Simulation summary

Calculations on VNbMo2 (P2/m) with DFT-PBEsol (remark: without LO-TO splitting) yield a top zone-centre optical mode of 276 cm-1. Calculations on Cd₂SSe (P-4m2, No. 115) with PET-MAD-S 1.6 (machine-learned potential) (remark: without LO-TO splitting) yield a top zone-centre optical mode of 249 cm-1. Experiment gives unstrained Si (4-layer polytype, P63/mmc) a highest zone-centre phonon of 516 cm⁻¹ (powder, Raman at room temperature). Calculations on hexagonal diamond Si (P6₃/mmc, No. 194) (biaxially strained by -2.25% in the (0001) plane) with DFT-PBEsol (remark: without LO-TO splitting) yield a top zone-centre optical mode of 524 cm-1. With DFT-PBEsol, we obtain for hcp Pd (P63/mmc) (remark: without LO-TO splitting) a top zone-centre optical mode of 224 cm-1. In experiments on unstrained O2Si (P42/mnm), the highest zone-centre phonon is 966.2 cm⁻¹ (Raman). Calculations on orthorhombic tridymite (O₂Si) (C222₁, No. 20) (biaxially strained by +1% in the (001) plane) with non-SCC DFTB (tight binding) (remark: without LO-TO splitting) yield a top zone-centre optical mode of 1242 cm-1. Calculations on Hg₄Se₃Te (P3m1, No. 156) with DFT-PBEsol (remark: without LO-TO splitting) yield a top zone-centre optical mode of 173 cm-1. With SevenNet-0 (machine-learned potential), we obtain for Cd₂O₈SSe (Amm2, No. 38) (remark: without LO-TO splitting) a top zone-centre optical mode of 1094 cm-1. Calculations on antifluorite Li₂Te with DFT-PBE (remark: without LO-TO splitting) yield a top zone-centre optical mode of 294 cm-1. Calculations on Hg₂SSe (P3m1, No. 156) with Stillinger-Weber (force field) (remark: without LO-TO splitting) yield a top zone-centre optical mode of 341 cm-1. With CHGNet 0.3.0 (machine-learned potential), we obtain for hcp Y (remark: without LO-TO splitting) a top zone-centre optical mode of 111 cm-1. Calculations on InBSbAs (P3m1) with DFT-PBEsol (remark: without LO-TO splitting) yield a top zone-centre optical mode of 700 cm-1. Experiment gives unstrained TeZn (zinc blende, F-43m) a highest zone-centre phonon of 177 cm⁻¹ (single crystal, 300 K, off-resonance Raman). With DFT-PBE, we obtain for TeZn (uniaxial [110] strain of -4.5%, laterally clamped) (remark: without LO-TO splitting) a top zone-centre optical mode of 183 cm-1.